Compound; Space group; System; Theory; Result; expt.
MgCdHg2Se4; #160; -; PBEsol; ΔEf -0.54 eV per atom; -
WNi5Al4; P4/mmm; +3% biaxial strain in the (001) plane; r2SCAN; "DOS near EF (about ±0.2 eV) 0.607 states/eV per atom; avg. in-plane stress (+ = tension) 5.292 GPa"; -
HfZr2Ag; #123; biaxially strained by +2% in the (110) plane, cell otherwise fixed; r2SCAN; "DOS near EF (about ±0.2 eV) 0.838 states/eV per atom; mean carrier speed at the Fermi energy 2.687 10⁵ m/s; E(ε) − E(0) 11.79 meV per atom; avg. in-plane stress (+ = tension) 4.293 GPa"; -
ScTiPd; #189; -; HSE06; calculated E_gap 0.00 eV; -
TaNbMn2Ni4; #123; -; PBEsol+DMFT; "largest lasting magnetic moment of any d shell in the paramagnetic regime 2.157 μB; highest instantaneous on-site magnetic moment of the d electrons 2.767 μB"; -
AuSnP; #5; keeping the AuSnAs lattice; PBEsol; DOS near EF (about ±0.2 eV) 0.126 states/eV per atom; -
Li4CdN2; #12; biaxially strained by +2.4% in the (0001) plane, cell otherwise fixed; r²SCAN+D4; "hole effective mass (harmonic mean over directions) 1.196 m0; median energy of optical transitions 4.081 eV; E(ε) − E(0) 5.740 meV per atom; avg. in-plane stress (+ = tension) 3.377 GPa"; -
MgCdSe2; C2/m; on the lattice of MgPbSe2; HSE06; calculated Eg (direct) 1.213 eV; -
Hf4Si2CP; #164; -; HSE06; "c33 247.7 GPa; c44 131.3 GPa; Poisson's ratio (Voigt–Reuss–Hill average) 0.307; speed of sound (longitudinal, polycrystalline) 4.975 km s⁻¹; polycrystalline shear wave velocity 2.625 km s⁻¹; θD from the mean sound velocity 341.0 K"; -
wurtz-stannite AgCd2GaS4; -; -3.6% strain applied along the [001] axis; HSE06; calculated Eg (direct) 2.352 eV; unstrained AgCd2GaS4 (Pmn21): band gap = 2.28 eV (single crystal, 297 K, optical absorption edge)
Cd4SnTe5; #139; -; MACE-MPA-0 (machine-learned potential); ΔEf -0.31 eV per atom; -
Ti4W5; I4/mmm; -; PBEsol; volume 15.8 Å^3/atom; -